DFT results

| Crystal | Symmetry | Case | Functional | Result | experimental value |
|---|---|---|---|---|---|
| olivine-type Mg$_{2}$GeSe$_{4}$ | - | r2SCAN-optimized structure | CAM-B3LYP | calculated E$_{gap}$ 5.11 eV | band gap = 2.02 eV (orthorhombic, single crystal) |
| CsCl-type TmAu | - | - | DFT (LDA) | unit cell dimension a 3.455 Å | a = 3.52 Å (diffraction) |
| wurtzite AlN | - | - | PBE0 | ion-clamped dielectric constant 4.13 | electronic permittivity = 4.6 |
| BaMgF$_{4}$ | #36 | - | r2SCAN+D3 | polycrystalline shear modulus G 35.1 GPa; orientation-averaged Young's modulus 88.4 GPa; Poisson coefficient ν in the isotropic approximation 0.259; elastic constant C$_{11}$ 146 GPa; elastic constant C$_{12}$ 34.5 GPa; elastic constant C$_{13}$ 67.1 GPa | shear modulus = 33.18 GPa (orthorhombic, 293 K, Hill average of single-crystal constants, ultrasonic pulse), Poisson's ratio = 0.269 (orthorhombic, 293 K, Hill average of single-crystal constants, ultrasonic pulse) |
| double perovskite Cs2NaFeCl6 | Fm-3m | - | r2SCAN0 | unit cell dimension a 10.348 Å | a = 10.278 Å (30 K, neutron powder diffraction) |
| orpiment (As2S3) | P21/c | - | PET-OMATPES (a learned potential that was trained on r2SCAN), at its own relaxed structure and not DFT's | V/N 26.0 Å³ per atom | volume = 23.38 Å³/atom (diffraction) |
| Ba$_{4}$Ga$_{4}$SnSe$_{12}$ | #114 | - | DFT (LDA) | unit cell dimension a 13.445 Å; lattice parameter c 6.333 Å | a = 13.607, c = 6.51 Å (153 K, diffraction) |
| CsCl-type TiCo | - | - | vdW-DF2 | elastic constant C$_{33}$ 227 GPa; elastic constant C$_{44}$ 58.3 GPa; elastic constant C$_{66}$ 58.3 GPa | C44 = 68 GPa (rectangular parallelepiped resonance) |